First-principles data

1. TaRuCo (space group No. 194), (10-10) surface, 14.6 Å thick film: BEEF-vdW (remark: doubtful: it includes the strain energy of another functional's geometry) surface formation energy 2.61 J/m²
2. MgTi4S8 (space group No. 166), N on the S site (3-fold site), 1 out of 32: GFN1-xTB (tight binding) density of electronic states g(E) within roughly 0.4 eV on either side of the Fermi level 1.837 states/eV per atom
3. RhPt6Au (space group P4/mmm), Hg substituting for Au, 1 in 4: PBEsol+DMFT largest paramagnetic-state d-shell local moment at long times 0.433 μB, maximum short-time (τ = 0) d-shell moment 1.324 μB
4. LiNbFeSn (space group F-43m), (110) surface, 8.6 Å film: SevenNet-l3i5+D3(BJ) (machine-learned potential) surface formation energy 1.72 J/m²
5. Ga6PAs5 (space group No. 25), Ge on the Ga site (site 3 of 4), 1 out of 12: AM05 theoretical largest Eg near the Fermi energy 0.326 eV, theoretical occupied-unoccupied gap 0.000 eV
6. VMo2 (space group No. 11), (010) surface, 10.9 Å thick film: r2SCAN+SOC density of electronic states g(E) within roughly 0.2 eV on either side of the Fermi level 0.825 states/eV per atom
7. TaNi5 (space group F-43m), Cu substituting for Ni (16-fold site), 1 in 20: HSE06 (remark: doubtful: it includes the strain energy of another functional's geometry) energy of substitution -0.07 eV
8. wolframite-type magnesium tungsten oxide (space group No. 13): PBEsol lattice constant a 4.692 Å, b 5.683 Å, c 4.921 Å [expt.: a = 4.688 Å (single crystal, 293 K, single-crystal X-ray diffraction, on the paper's own axes)]
9. Fr2KCdF6 (space group I4/m), neutral F vacancy (site 2 of 2), 30-atom cell, from the pure elements: SG4 (remark: doubtful: it includes the strain energy of another functional's geometry) ΔEf 0.55 eV
10. Au5In (space group No. 155): OFR2 theoretical bandgap energy 0.00 eV
11. Ba2Pd6BAs (space group R-3m), F substituting for B, 1 in 4: SevenNet-0 (machine-learned potential) energy of substitution -0.60 eV
12. NaBi3O4Br2 (space group No. 38), (110) surface, 7.8 Å thick film: N12 conduction band minimum below the vacuum level 2.77 eV